Simulation summary

Q: What does PET-OMAD-S (machine-learned potential) give for TiTaCN (P4/mmm)?
A: The cell volume per atom is 10.2 A^3/atom.

Task: estimate the PBE+D3(BJ) result for rutile GeO2 (P42/mnm) (+1.5% biaxial strain in the (001) plane).
Answer: cell volume per atom 9.9 A^3/atom
In experiments on unstrained GeO2 (P42/mnm), the volume is 9.20 Å³/atom (diffraction).

Task: estimate the optB88-vdW result for LaAgAl2 (P4/nmm).
Answer: cell volume per atom 22.7 A^3/atom

Q: What does SevenNet-0 (machine-learned potential) give for bcc Rb (at 1.5 GPa)?
A: The cell volume per atom is 62.4 A^3/atom.
Experimentally, Rb (Im-3m) at ambient pressure has a volume of 88.56 Å³/atom (90 K, diffraction).

Q: What does rev-vdW-DF2 give for B1 HfC?
A: The cell volume per atom is 12.4 A^3/atom.

Task: estimate the PET-OMAD-S (machine-learned potential) result for TaNbMoP3 (P-6).
Answer: cell volume per atom 15.0 A^3/atom

Q: What does non-SCC DFTB (tight binding) give for w-BN (P63mc) (-3.6% biaxial strain in the (10-10) plane)?
A: The cell volume per atom is 6.0 A^3/atom.
As measured, unstrained BN (F-43m) has a volume of 5.91 Å³/atom (diffraction).

Task: estimate the PET-OMat-S (machine-learned potential) result for CdZnSe2 (P-4m2) (at 4 GPa).
Answer: cell volume per atom 24.8 A^3/atom